First-principles data

[PBEsol] CaCdZnO3 in P3m1, -3% biaxial strain in the (0001) plane: atomic volume = 14.6 Å^3/atom
[r2SCAN] CoPtSi4 in R-3m, at 10 GPa: atomic volume = 13.4 Å^3/atom
[PBE] O5Pb2W in Pnma: atomic volume = 15.0 Å^3/atom
[PBEsol] O8Si3Sn in C2, -1.2% biaxial strain in the (001) plane: atomic volume = 15.3 Å^3/atom
[TPSS] AuCu5Sn6 in C2/m: atomic volume = 19.4 Å^3/atom
[r2SCAN] Al3AsP2 in Cm: atomic volume = 21.2 Å^3/atom
[PBE+D3(BJ)] HfS2Se2Zr in P-3m1, +2% biaxial strain in the (0001) plane: atomic volume = 23.7 Å^3/atom
[LDA] SeZn in Fm-3m: atomic volume = 17.6 Å^3/atom [experimental value: SeZn (F-43m): volume 22.76 Å³/atom (diffraction)]
[PBE] FePb2Ti4 in I4/mcm: atomic volume = 19.8 Å^3/atom
[SevenNet-l3i5 (machine-learned potential)] Cd6SSeTe4 in P3: atomic volume = 33.5 Å^3/atom
[PBE] AgIn2KSe4 in I-4: atomic volume = 32.0 Å^3/atom
[revTPSS] Ag3Bi2In3 in Pm, at 1.5 GPa (remark: doubtful: it relaxed to a cell whose proportions differ from the given one's by over 8%): atomic volume = 22.8 Å^3/atom